Simulation summary

We ran OFR2 on InSb4Te7 (space group P-3m1, no. 164) (-1.6% equibiaxial strain in (0001)) and found that its electronic density of states near the Fermi level (within about 0.4 eV) is 0.238 states/eV per atom. We ran PET-OMat-S (machine-learned potential) on AgIr2Cu21 (space group P2/m) and found that its formation energy per atom is 0.06 eV per atom. When C4H12F2CuN20 (space group P4nc, no. 104) is calculated with PBEsol+D3(BJ), the calculated E_gap is 0.91 eV. When SnCaTe2 (space group P4/mmm, no. 123) is calculated with vdW-DF-cx, the reciprocal of the direction-averaged inverse hole effective mass is 0.045 m_0, the Poisson's ratio (Voigt–Reuss–Hill average) is 0.271, the vL (polycrystal) is 3.558 km s⁻¹, the speed of sound (shear waves, polycrystal) is 1.993 km s⁻¹ and the θD from elastic constants is 207.9 K. We ran PBEsol on In2Sc2YN5 (space group R3m, no. 160) (+0.75% [0001] uniaxial strain) and found that its calculated minimum direct band gap is 1.613 eV. We ran HSE06 on Cr2SrKRbO8 (space group R3m, no. 160) (+1.5% equibiaxial strain in (0001)) and found that its lattice strain Δd/d0 of the (0001) planes is -0.888 %. We ran r2SCAN on Hf2V2O7 (space group C2/m, no. 12) and found that its formation energy per atom is -3.08 eV per atom. We ran PBEsol on AlIrZrBe (space group P4_2/mmc, no. 131) and found that its average volume per atom is 15.0 Å3/atom. We ran r2SCAN+D3(BJ)-ATM on C7H3ClN2O2 (space group P-1, no. 2) (at p = 3 GPa) and found that its average volume per atom is 10.5 Å3/atom. Experiment gives C7H3ClN2O2 (P-1) at ambient pressure a volume of 12.91 Å³/atom (294 K, diffraction). We ran HSE06@PBE on YCsCl2Br2 (space group R3m, no. 160) and found that its calculated minimum direct band gap is 5.632 eV. We ran PBEsol+SOC on BaSr3La2O6 (space group C2) and found that its electronic density of states near the Fermi level (within about 0.4 eV) is 0.258 states/eV per atom. We ran SCAN on Ga2Mg2O5 (space group P6_3/mmc, no. 194) (with the lattice vectors of Mg2In2O5) (remark: doubtful) and found that its reciprocal of the direction-averaged inverse hole effective mass is 3.974 m_0.